We ran r2SCAN+U ΔSCF, scaled to measurement on Lu(SeO$_{3}$)Cl (Pnma, #62) and found that its est. first 4f-to-5d transition energy of Ce(III) in absorption is 3.65 eV.
We ran r2SCAN+U ΔSCF, scaled to measurement on langbeinite-type Ba$_{2}$Zr$_{2}$Si$_{3}$O$_{12}$ (remark: in a strongly distorted host) and found that its est. first 4f-to-5d transition energy of Ce(III) in absorption is 4.13 eV.
We ran PBEsol ΔSCF, scaled to measurement on tricalcium aluminate (P2$_{1}$, #4) (remark: in a strongly distorted host) and found that its est. first 4f-to-5d transition energy of Ce(III) in absorption is 2.84 eV.
When BaTa2O6 (P-31m) is calculated with r2SCAN+U ΔSCF, scaled to measurement, the est. first 4f-to-5d transition energy of Ce(III) in absorption is 4.13 eV.
When Gd3GaO6 (Cmc21) is calculated with r2SCAN+U ΔSCF, scaled to measurement, the est. first 4f-to-5d transition energy of Ce(III) in absorption is 3.00 eV.
We ran r2SCAN+U ΔSCF, scaled to measurement on SrLaScO$_{4}$ (Cmc2$_{1}$, #36) and found that its est. first 4f-to-5d transition energy of Ce(III) in absorption is 3.49 eV.
We ran r2SCAN+U ΔSCF, scaled to measurement on Sr2Sc2(B2O5)(BO3)2 (P-1) and found that its est. first 4f-to-5d transition energy of Ce(III) in absorption is 3.89 eV.
When Sr4PI5 (C2/m) is calculated with r2SCAN+U ΔSCF, scaled to measurement, the est. first 4f-to-5d transition energy of Ce(III) in absorption is 2.60 eV.
We ran PBEsol ΔSCF, scaled to measurement on Tl$_{3}$GdI$_{6}$ (P2$_{1}$/c, #14) and found that its est. first 4f-to-5d transition energy of Ce(III) in absorption is 3.27 eV.
We ran PBEsol ΔSCF, scaled to measurement on La$_{2}$Si$_{3}$O$_{9}$ (P6$_{3}$/m, #176) and found that its est. first 4f-to-5d transition energy of Ce(III) in absorption is 3.35 eV.